Simulation summary

[PBE+D3(BJ)] HfZrSe6 (space group Pm), sheet, 1 layer: ΔE_f = -0.99 eV per atom
[PBE] Zr3WO8 (space group P1): ΔE_f = -2.90 eV per atom
[LDA] Ga₆In₆As₂PSb₉ (space group P1) (remark: doubtful: it includes the strain energy of another functional's geometry): ΔE_f = -0.14 eV per atom
[LDA] niobium tungsten telluride NbWTe₄ (space group Pmn2₁) (remark: doubtful: it includes the strain energy of another functional's geometry): ΔE_f = -0.29 eV per atom
[LDA] TaW (space group Cmmm): ΔE_f = -0.08 eV per atom
[PBE] ordered Sn₀.₇₅Si₀.₂₅C (space group P4̄3m): ΔE_f = 0.56 eV per atom
[r2SCAN] SnTiSrBaO₆ (space group F4̄3m) (remark: doubtful: it includes the strain energy of another functional's geometry): ΔE_f = -2.97 eV per atom
[PET-OMAD-S+D3(BJ) (machine-learned potential)] ordered Cd₀.₂Zn₀.₈S₀.₈Te₀.₂ (space group R3m): ΔE_f = -0.67 eV per atom
[PBE] ferroelectric LiNbO3 (space group R3c) (remark: doubtful: it includes the strain energy of another functional's geometry): ΔE_f = -2.48 eV per atom [measured: formation enthalpy -1342 kJ/mol (rhombohedral, powder, 298 K, oxide melt solution calorimetry with thermochemical cycle)]
[PBE+D3(BJ)] ordered Cs₀.₅Rb₀.₅Cl (space group P4/mmm) (remark: doubtful: it includes the strain energy of another functional's geometry): ΔE_f = -2.09 eV per atom
[r2SCAN] ordered Cd₀.₈Zn₀.₂Te (space group R3m): ΔE_f = -0.55 eV per atom
[PBE] ordered NiGe₀.₅Si₀.₅ (space group Pmn2₁): ΔE_f = -0.40 eV per atom
[AM05] AuHO2 (space group Pmn21) (remark: doubtful: it includes the strain energy of another functional's geometry): ΔE_f = -0.23 eV per atom
[LDA] titanium tin selenide TiSnSe₄ (space group C2/m), 2D form, 1 monolayer: ΔE_f = -0.65 eV per atom
[PET-OMat-S+D3(BJ) (machine-learned potential)] Bi₅SbSeTe₈ (space group Cm): ΔE_f = -0.23 eV per atom
[MACE-MPA-0 (machine-learned potential)] CaCdNi₅Zn₅ intermetallic (space group P3m1): ΔE_f = -0.13 eV per atom
[LDA] barium iron sulfide BaFe₂S₄ (space group I4/m): ΔE_f = -1.11 eV per atom
[PBEsol] ordered Cs₀.₅Li₀.₅Cl (space group P4/nmm): ΔE_f = -1.95 eV per atom
[PBE] CoPtNiAl₃ intermetallic (space group C2/m): ΔE_f = -0.70 eV per atom
[PBE+D3] Bi₂Te₃ (dibismuth tritelluride) (space group R3̄m) (remark: doubtful: it includes the strain energy of another functional's geometry): ΔE_f = -0.24 eV per atom [measured: formation enthalpy -77.4 kJ/mol (298 K)]
[r2SCAN] SnRb₂Br₂I₄ (space group Imm2) (remark: doubtful: it includes the strain energy of another functional's geometry): ΔE_f = -1.27 eV per atom
[PET-OMAD-S (machine-learned potential)] ScTaPbGe3 (space group C2): ΔE_f = -0.17 eV per atom
[PBEsol] FePd₂Co₃Ni₃ intermetallic (space group P31m): ΔE_f = 0.04 eV per atom
[PBEsol] VTaC2 (space group P4/mmm): ΔE_f = -0.54 eV per atom
[PBE+D3(BJ)] Y2C2IBr (space group Cm): ΔE_f = -1.17 eV per atom
[PBEsol] ordered InSe₀.₅S₀.₅ (space group Pmn2₁): ΔE_f = -0.50 eV per atom
[PBE] hafnium tin oxide HfSn₃O₈ (space group C2): ΔE_f = -1.80 eV per atom
[r2SCAN] ordered Sn₀.₂₅Si₀.₂₅Ge₀.₅ (space group I4̄2d): ΔE_f = 0.04 eV per atom
[WC] auricupride (AuCu₃) (remark: doubtful: it includes the strain energy of another functional's geometry): ΔE_f = -0.02 eV per atom [measured: formation enthalpy -26.8 kJ/mol (L12)]
[PBE] WSnHfGeO₈ (space group Imm2) (remark: doubtful: it includes the strain energy of another functional's geometry): ΔE_f = -2.07 eV per atom
[r2SCAN] Ni₂GeO₄ (nickel orthogermanate) (space group Fd3̄m) (remark: doubtful: it includes the strain energy of another functional's geometry): ΔE_f = -1.52 eV per atom
[MACE-MPA-0 (machine-learned potential)] In₂B₂As₃P (space group Fmm2) (remark: doubtful: it relaxed to a cell whose proportions differ from the given one's by over 8%): ΔE_f = 0.10 eV per atom